Simulation summary

formula & symmetry & functional & result & measured \\
\hline
KCuMn3S4 & Cmme & r2SCAN & calculated minimum direct energy gap 1.45 eV & - \\
VNiB & Cmcm & PBE & volume 9.7 Å^3/atom & - \\
AgInMnTe3 & Cm & r2SCAN & ΔHf -0.43 eV atom⁻¹ & - \\
MnCo2As & Fm-3m & r2SCAN & volume 11.8 Å^3/atom & - \\
Pt2RhSi & C2/m & r2SCAN & volume 14.3 Å^3/atom & - \\
CuHfTe3Tl & P21/m & r2SCAN+rVV10 & rigidity modulus 16 GPa; modulus of elasticity in tension 42 GPa & - \\
MgRh6Sb4 & P-6m2 & r2SCAN & ρ_calc 9.60 g/cm^3; E_coh per atom 4.50 eV atom⁻¹; total density of states (TDOS) at EF 0.48 per eV per atom & - \\
Be2CaPt & R-3m & r2SCAN & rigidity modulus 37 GPa; modulus of elasticity in tension 97 GPa & - \\
AlCsS2 & P-43m & HSE06 & calculated minimum direct energy gap 4.30 eV & - \\
Mn5Pt3Sb4 & P-43m & PBE & ΔHf -0.22 eV atom⁻¹ & - \\
As2Hg5 & I213 & HSE06+D3 & calculated minimum direct energy gap 1.20 eV; ρ_calc 9.20 g/cm^3 & - \\
Ti2SbTe & P-3m1 & r2SCAN & volume 22.7 Å^3/atom & - \\
FeGaNiTi & F-43m & r2SCAN & net magnetization 0.00 μ_B/atom & - \\
BiLi2Pt & F-43m & r2SCAN & ΔHf -0.56 eV atom⁻¹ & - \\
TlFeBr3 & Pnma & r2SCAN+U & ρ_calc 5.80 g/cm^3; energy relative to competing phases -20 meV per atom & - \\
D03 Co3Fe & - & PBE & largest local moment 2.68 Bohr magnetons; magnetization 2.05 T; spin polarization ratio at the Fermi energy (absolute value) 77 %; E(lowest non-FM order) − E(FM) 101 meV per magnetic atom & - \\
ordered Hf0.5Ti0.5O2 & P21 & r2SCAN & net magnetization 0.00 μ_B/atom & - \\
Ge3LiMn8 & Imm2 & r2SCAN & volume 13.8 Å^3/atom & - \\
nickel metaborate & C2 & r2SCAN+U & rigidity modulus 119 GPa; modulus of elasticity in tension 298 GPa & - \\
Cl6NaTl2V & C2/m & r2SCAN+U & volume 28.7 Å^3/atom & - \\
Hf2FeBe & Fm-3m & r2SCAN & net magnetization 0.10 μ_B/atom & - \\
Pt3Sb4Zr3 & I-43d & r2SCAN & ρ_calc 10.60 g/cm^3; energy relative to competing phases 64 meV per atom; E_coh per atom 5.34 eV atom⁻¹ & - \\
Mg2Pt & P-3m1 & PBE & ΔHf -0.58 eV atom⁻¹ & Mg2Pt (I4/mcm): formation enthalpy = -195.6 kJ/mol (powder, 298 K, solution calorimetry in tin) \\
HgI4Rb2 & P21 & r2SCAN+rVV10 & volume 44.5 Å^3/atom & - \\